Computed values

Ca₂GaSi(010) surface in Amm2, #38, thickness t = 8.8 Å by SevenNet-0 (machine-learned potential) => surface energy 0.69 J/m²
CsRb₂Cr₃Se₆ in Cm, #8 by LDA => volume 23.7 Å³ per atom
AuCu₂(001) surface in I4₁/amd, #141, thickness t = 17.2 Å by HISS (remark: doubtful: it includes the strain energy of another functional's geometry) => surface energy 1.17 J/m²
ZrPd₅Ga in P4/mmm, #123, neutral Pd vacancy defect (v_Pd) (12-fold site), relative to the pure elements, supercell of 28 atoms by optPBE-vdW => formation energy 2.03 eV
AgIn₃Sb₂Te₂ in P-4m2, #115, Cd replacing In (Cd_In) (next to 2 Sb and 2 Te), 1/12 substitution by PBEsol => calculated gap between filled and empty levels 0.000 eV
Hf₂Ti₂Al₃ in Cmmm, #65, Zr replacing Hf (Zr_Hf), 1/8 substitution by r²SCAN => substitution energy -0.04 eV
SrGa₄O₇ in C2/c, #15 by r²SCAN => lattice constant a 13.53 Å, lattice constant b 9.242 Å, lattice constant c 5.727 Å, β of the conventional cell 105.9 ° [lab value: a = 13.462, b = 9.22, c = 5.708 Å (powder XRD, on the paper's own axes)]
SrPbSe2 in R-3m, (11-20) surface, 6.5 Å film by r²SCAN => surface energy 0.72 J/m²